evGW0@r2SCAN gives orthorhombic aluminum orthoniobate (space group P2<sub>1</sub>2<sub>1</sub>2) (under biaxial strain of +1% in the (100) plane, other dimensions fixed) a calculated band gap of 4.1 eV.
DFT-PBEsol gives monoclinic Y<sub>2</sub>Mn<sub>2</sub>Ga<sub>2</sub>B (space group C2/m) (-1% equibiaxial strain in (100)) a calculated band gap of 0.0 eV.
mBJ gives orthorhombic Ca<sub>3</sub>YNP<sub>2</sub> (space group Immm) a calculated band gap of 1.3 eV.
r2SCAN+D3(BJ) gives monoclinic NiV<sub>2</sub>S<sub>6</sub> (space group C2/m) a calculated band gap of 0.0 eV.
DFT-HSE06 predicts that beta-stannous sulfide (space group Cmcm) (uniaxially strained by +1.6% along [010]) has a calculated band gap of 0.6 eV. Experimentally, unstrained SnS (orthorhombic (GeS-type, Pnma)) has a band gap of 1.16 eV (single crystal, 20 K, x-polarised optical absorption).
PBEsol+DMFT gives NbCoNiAl (space group P-43m) a calculated band gap of 0.0 eV.
DFT-r2SCAN predicts that NbCo2 (space group P63/mmc) (-1.5% uniaxial strain along [0001]) has a calculated band gap of 0.0 eV. In the lab, unstrained NbCo2 (MgCu2 type, Fd-3m) shows a band gap of 0 eV (a metal, no gap).
DD-RSH-CAM gives monoclinic C<sub>4</sub>H<sub>10</sub>N<sub>2</sub>S<sub>4</sub> (space group P2<sub>1</sub>/c) ([010]–[001] shear strain: +4.5%) a calculated band gap of 2.5 eV.
mBEEF gives cubic In<sub>3</sub>AlO (space group Pm-3m) (keeping the Sc<sub>3</sub>AlO lattice) a calculated band gap of 0.0 eV.
HSE06+D3 gives monoclinic C<sub>2</sub>H<sub>4</sub>N<sub>2</sub>O<sub>2</sub> (space group P2<sub>1</sub>/c) (under an applied pressure of 6 GPa) a calculated band gap of 4.7 eV.
DFT-HSE06 predicts that orthorhombic caesium calcium iodide (space group Cmcm) has a calculated band gap of 4.6 eV.
DFT-HSE06 predicts that MgCd3S3Se (space group Pmmm) has a calculated band gap of 0.9 eV.
GW (G0W0@PBE) gives trigonal BaTiTe<sub>3</sub> (space group P3m1) a calculated band gap of 0.7 eV.
DD-PBE0 predicts that SnHgZn2S4 (space group I-42m) (-3% biaxial strain in the (001) plane) has a calculated band gap of 1.7 eV.
PBEsol+DMFT predicts that tetragonal MnNi<sub>2</sub>In<sub>3</sub> (space group P4/mmm) (under an applied pressure of 6 GPa) has a calculated band gap of 0.0 eV.
DFT-HSE06 gives orthorhombic SrAg<sub>2</sub>Hg<sub>6</sub> (space group Immm) (keeping the SrMg<sub>2</sub>Hg<sub>6</sub> lattice) a calculated band gap of 0.0 eV.
revPBE0 predicts that trigonal RbFeO<sub>6</sub>I (space group P312) has a calculated band gap of 3.8 eV.
HSE06+D3(BJ) gives triclinic C<sub>24</sub>H<sub>12</sub>B<sub>2</sub>N<sub>4</sub>S<sub>4</sub> (space group P-1) (under an applied pressure of 2 GPa) a calculated band gap of 1.2 eV.
DFT-HSE06 gives triclinic C<sub>6</sub>H<sub>28</sub>N<sub>6</sub>S<sub>6</sub>Pb<sub>2</sub> (space group P-1) a calculated band gap of 2.8 eV.
N12-SX predicts that 1T-NbSe2 (space group P-3m1) has a calculated band gap of 0.0 eV. As measured, NbSe2 (trigonal prismatic polymorph) has a band gap of 0 eV (a metal, no gap).
GW (G0W0@r2SCAN) predicts that triclinic C<sub>8</sub>H<sub>26</sub>Al<sub>2</sub>N<sub>4</sub> (space group P-1) (under an applied pressure of 4.5 GPa) has a calculated band gap of 6.1 eV.
rVV10 gives monoclinic molybdenum(IV) selenide (space group C2/m) (+0.75% equibiaxial strain in (100)) a calculated band gap of 0.0 eV. In the lab, unstrained MoSe2 (2H, P63/mmc) shows a band gap of 1.09 eV.
DFT-r2SCAN gives rhombohedral CaLaBiZrO<sub>6</sub> (space group R3) a calculated band gap of 3.8 eV.
PBEsol+DMFT predicts that monoclinic TaNbVWTe<sub>8</sub> (space group Cm) (under biaxial strain of +4.5% in the (100) plane, other dimensions fixed) has a calculated band gap of 0.0 eV.
DFT-HSE06 gives monoclinic Mg<sub>2</sub>ScMoO<sub>6</sub> (space group C2/m) a calculated band gap of 1.6 eV.
DFT-PBEsol predicts that orthorhombic AgCuAl<sub>3</sub> (space group Imm2) has a calculated band gap of 0.0 eV.
revPBE0 predicts that monoclinic C<sub>2</sub>H<sub>9</sub>N<sub>4</sub>O<sub>4</sub>P (space group Cc) (under an applied pressure of 2 GPa) has a calculated band gap of 7.3 eV.
DFT (LDA) gives CdSn4Se5 (space group I4/m) (+1.5% biaxial strain in the (001) plane) a calculated band gap of 0.0 eV.
DFT (LDA) predicts that X2-Y2SiO5 (space group C2/c) (+0.5% biaxial strain in the (010) plane) has a calculated band gap of 4.8 eV. Experimentally, unstrained Y2SiO5 (C2/c) has an optical gap of 6.69 eV (8 K).
PBE0 predicts that trigonal Na<sub>3</sub>CrBr<sub>6</sub> (space group P-31c) has a calculated band gap of 4.0 eV.
DFT-HSE06 predicts that tetragonal SrZnBiF (space group P4/nmm) (+1.5% equibiaxial strain in (001)) has a calculated band gap of 0.4 eV.
HSE06+D3 predicts that orthorhombic C<sub>2</sub>HgN<sub>2</sub>O<sub>2</sub> (space group Cmce) has a calculated band gap of 5.0 eV. In the lab, C2HgN2O2 (Cmce) shows an optical gap of 4.4 eV (optical measurement).